Calculated properties

Cs2RbMnH6 in I4/mmm | r²SCAN | formation energy from the elements -0.21 eV per atom
alpha-IrV in Cmmm | r²SCAN0 | formation energy from the elements -0.89 eV per atom
Ba6AgN3 in P-1 | r²SCAN+rVV10 | formation energy from the elements -0.56 eV per atom
tetragonal CdSm2Ge2 in P4/mbm | r²SCAN | formation energy from the elements -0.83 eV per atom
Rb4U3S10 in Cmmm | r²SCAN+rVV10 | formation energy from the elements -1.57 eV per atom
rhombohedral SbAs in R3m | vdW-DF-cx | formation energy from the elements -0.01 eV per atom
orthorhombic Ca4SiN in Cmcm | r²SCAN+rVV10 | formation energy from the elements -0.70 eV per atom
sperrylite (PtAs2) | PBE0 | formation energy from the elements -0.66 eV per atom [observed: formation enthalpy -176 kJ/mol (at 298 K, from decomposition pressures by torsion effusion)]
tetragonal PrAsSe in P4/nmm | r²SCAN | formation energy from the elements -1.65 eV per atom
Pd2In3 in P-3m1 | MS2 | formation energy from the elements -0.54 eV per atom [observed: formation enthalpy -285 kJ/mol (at 300 K, by direct drop calorimetry)]
MgZn2-type Os2Sm | r²SCAN | formation energy from the elements -0.22 eV per atom
Ge0.938Rh0.062Se in Pnma, random alloy | r²SCAN+rVV10 (remark: The cell didn't keep the structure that is given, since its layers have bonded to each other (one Rh-Se contact between them has closed from 3.36 to 2.47 Å), so its values are those of a distorted form) | formation energy from the elements -0.19 eV per atom
Sc5Nb2C5 in C2/m | r²SCAN | formation energy from the elements -0.59 eV per atom
orthorhombic CuTi2Zr in Immm | r²SCAN | formation energy from the elements 0.01 eV per atom
C15 Bi2Cs | r²SCAN+rVV10, corrected for spin-orbit coupling | formation energy from the elements -0.45 eV per atom
CdSb-type ZnSb | AM05 | formation energy from the elements 0.01 eV per atom [observed: formation enthalpy -0.08188 eV/atom (298 K, drop solution calorimetry in liquid tin)]
monoclinic Pt3Ta in P21/m | PBE0 | formation energy from the elements -0.89 eV per atom
tetragonal Y2La2Ge2N in I4/mmm | r²SCAN | formation energy from the elements -1.23 eV per atom
monoclinic GaY2Ge in P21/m | r²SCAN | formation energy from the elements -0.92 eV per atom
Sm2O2Te in I4/mmm | r²SCAN | formation energy from the elements -3.22 eV per atom
hexagonal Mo3Ni2O8 in P63mc | r²SCAN+D3 (remark: D3 may have made this false) | formation energy from the elements -1.82 eV per atom
hexagonal Mn2Ti in P63/mmc | B3LYP | formation energy from the elements 0.04 eV per atom [observed: formation enthalpy -87 kJ/mol (at 298 K, by drop calorimetry)]
orthorhombic IrY3Te2 in Immm | r²SCAN+rVV10 | formation energy from the elements -1.30 eV per atom
spinel V2FeO4 | r²SCANh | formation energy from the elements -2.48 eV per atom
monoclinic PaMgRb2S4 in P2/m | r²SCAN+rVV10 | formation energy from the elements -1.71 eV per atom
filled skutterudite Ru4LaSb12 | revTPSS | formation energy from the elements -0.38 eV per atom
rocksalt SnTe in Fm-3m | MS2 | formation energy from the elements -0.25 eV per atom [observed: formation enthalpy -60.7 kJ/mol (298 K)]
Ba5AuI5 in C2/m | r²SCAN+rVV10 | formation energy from the elements -1.55 eV per atom
D022 Al3V | HSE06+D3 | formation energy from the elements -0.38 eV per atom [observed: formation enthalpy -111 kJ/mol (at 298 K, by calorimetry)]
rock-salt TiC in Fm-3m | r²SCAN0 | formation energy from the elements -1.04 eV per atom [observed: formation enthalpy -0.954 eV/atom (298.15 K, oxygen bomb calorimetry)]
rocksalt VO in Fm-3m | PBE0 | formation energy from the elements -2.51 eV per atom [observed: formation enthalpy -100 kcal/mol (298 K)]
triclinic V4FeO12 in P1 | r²SCAN+U | formation energy from the elements -2.05 eV per atom